{"compound": "Al5Sb3Te3", "space_group": "Pmm2", "method": "r2SCANh", "theoretical direct band gap [eV]": 1.73, "theoretical band gap including spin-orbit coupling [eV]": 1.60, "mass density [g/cm3]": 4.31, "energy above the lowest-energy combination of other phases [meV atom⁻¹]": 11}
{"compound": "Ag2TeI4", "space_group": "I4/m", "method": "HSE06 hybrid DFT", "theoretical direct band gap [eV]": 2.37}
{"compound": "LiErCl4", "space_group": "P2/c", "method": "HSE06 hybrid DFT", "remark": "4f levels left out", "theoretical direct band gap [eV]": 6.12, "theoretical band gap including spin-orbit coupling [eV]": 5.97}
{"compound": "kyawthuite (bismuth antimonate)", "method": "HSE06+D3", "theoretical direct band gap [eV]": 4.77, "mass density [g/cm3]": 8.64, "energy above the lowest-energy combination of other phases [meV atom⁻¹]": -83}
{"compound": "LaGeSbO6", "space_group": "P312", "method": "HSE06 hybrid DFT", "theoretical direct band gap [eV]": 5.72}
{"compound": "Cu2HgGeTeSe3", "space_group": "Cm", "method": "r2SCANh", "theoretical direct band gap [eV]": 0.41, "mass density [g/cm3]": 6.51, "energy above the lowest-energy combination of other phases [meV atom⁻¹]": 17}
{"compound": "Mg5CdO6", "space_group": "P-3m1", "method": "HSE06 hybrid DFT", "theoretical direct band gap [eV]": 3.64}
{"compound": "tin(IV) sulfide", "space_group": "Fd-3m", "method": "HSE06 hybrid DFT", "theoretical direct band gap [eV]": 2.20, "experiment": "SnS2 (P-3m1): smallest direct gap = 2.88 eV (optical measurement)"}
{"compound": "La3GaTe6", "space_group": "Cmc21", "method": "HSE06 hybrid DFT", "theoretical direct band gap [eV]": 1.67}
{"compound": "Ga2AlN3", "space_group": "Cmc21", "method": "HSE06 hybrid DFT", "theoretical direct band gap [eV]": 4.07, "experiment": "Ga2AlN3 (alloy, P63mc): band gap = 4.09 eV (film, photoluminescence peak)"}
{"compound": "MgZn2Te3", "space_group": "Imm2", "method": "HSE06 hybrid DFT", "theoretical direct band gap [eV]": 2.49, "theoretical band gap including spin-orbit coupling [eV]": 2.20}
{"compound": "TbAgOS", "space_group": "P4/nmm", "method": "HSE06 hybrid DFT", "remark": "4f levels left out", "theoretical direct band gap [eV]": 2.20, "theoretical band gap including spin-orbit coupling [eV]": 2.17}
{"compound": "Lu2Zr2O7", "space_group": "C2/m", "method": "HSE06 hybrid DFT", "theoretical direct band gap [eV]": 5.94}
{"compound": "Mg4ZnSe5", "space_group": "I-4", "method": "HSE06 hybrid DFT", "theoretical direct band gap [eV]": 3.42}
{"compound": "SrAg2SiSe4", "space_group": "I222", "method": "HSE06 hybrid DFT", "theoretical direct band gap [eV]": 1.34, "theoretical band gap including spin-orbit coupling [eV]": 0.97}
{"compound": "Nd2CdO2Se2", "space_group": "P42/nmc", "method": "HSE06 hybrid DFT", "remark": "4f levels left out", "theoretical direct band gap [eV]": 3.02, "theoretical band gap including spin-orbit coupling [eV]": 2.90}
{"compound": "HfZr2Se6", "space_group": "P-3m1", "method": "HSE06 hybrid DFT", "theoretical direct band gap [eV]": 1.78}
{"compound": "SmTmO3", "space_group": "Pnma", "method": "PBE0", "remark": "4f levels left out", "theoretical direct band gap [eV]": 7.06, "theoretical band gap including spin-orbit coupling [eV]": 7.03}
{"compound": "Dy3GaO6", "space_group": "Cmc21", "method": "HSE06 hybrid DFT", "remark": "4f levels left out", "theoretical direct band gap [eV]": 5.49}
{"compound": "GaAl2Sb3", "space_group": "Cc", "method": "r2SCANh", "theoretical direct band gap [eV]": 1.71, "theoretical band gap including spin-orbit coupling [eV]": 1.48, "mass density [g/cm3]": 4.66, "energy above the lowest-energy combination of other phases [meV atom⁻¹]": 4}
{"compound": "Hg2TiO4", "space_group": "P4322", "method": "HSE06 hybrid DFT", "theoretical direct band gap [eV]": 1.59, "theoretical band gap including spin-orbit coupling [eV]": 1.56, "mass density [g/cm3]": 8.92, "energy above the lowest-energy combination of other phases [meV atom⁻¹]": 123}
{"compound": "MgCd2ZnTe4", "space_group": "I-42m", "method": "HSE06 hybrid DFT", "theoretical direct band gap [eV]": 2.06}
{"compound": "CaGd4O7", "space_group": "P-1", "method": "HSE06 hybrid DFT", "theoretical direct band gap [eV]": 5.33}
{"compound": "CdIn2GeN4", "space_group": "I-42m", "method": "HSE06 hybrid DFT", "theoretical direct band gap [eV]": 1.15, "theoretical band gap including spin-orbit coupling [eV]": 1.16}
{"compound": "cesium tellurate", "space_group": "Pnma", "method": "r2SCANh", "theoretical direct band gap [eV]": 4.75, "theoretical band gap including spin-orbit coupling [eV]": 4.75, "mass density [g/cm3]": 4.56, "energy above the lowest-energy combination of other phases [meV atom⁻¹]": -116}
{"compound": "Mn3TeO6", "space_group": "R-3", "method": "HSE06 hybrid DFT", "theoretical direct band gap [eV]": 2.69, "mass density [g/cm3]": 5.33, "energy above the lowest-energy combination of other phases [meV atom⁻¹]": 17, "experiment": "density = 5.31 g/cm³ (Mg3TeO6 type, X-ray density)"}
{"compound": "CuBeGaSe3", "space_group": "I-42d", "method": "HSE06 hybrid DFT", "theoretical direct band gap [eV]": 2.21}
{"compound": "NaGe3SbTe5", "space_group": "R3m", "method": "HSE06 hybrid DFT", "theoretical direct band gap [eV]": 1.22}
{"compound": "CsYP4O12", "space_group": "C2/c", "method": "HSE06 hybrid DFT", "theoretical direct band gap [eV]": 7.64}
{"compound": "CaCdZn2Se4", "space_group": "I-4", "method": "HSE06 hybrid DFT", "theoretical direct band gap [eV]": 2.40}
{"compound": "alpha-praseodymium metaborate", "method": "HSE06 hybrid DFT", "remark": "4f levels left out", "theoretical direct band gap [eV]": 7.46}
{"compound": "Ti3GeO8", "space_group": "P2/m", "method": "PBE0", "theoretical direct band gap [eV]": 4.02, "mass density [g/cm3]": 4.74, "energy above the lowest-energy combination of other phases [meV atom⁻¹]": 27}